Calculated properties

Calculations on SrPd2Ge2 in I4/mmm (on the lattice of SrNi2Ge2) with GGA-PBE yield a mean density of states in a window of roughly ±0.2 eV centred on EF of 0.598 states/eV per atom.

Calculations on wurtzite CuI (+2% [0001] uniaxial strain) with GGA-PBE (remark: doubtful) yield a static dielectric constant κ of 7.8. In the lab, unstrained CuI (F-43m) shows a static permittivity of 6.5 (experimental value quoted from Hanson et al.).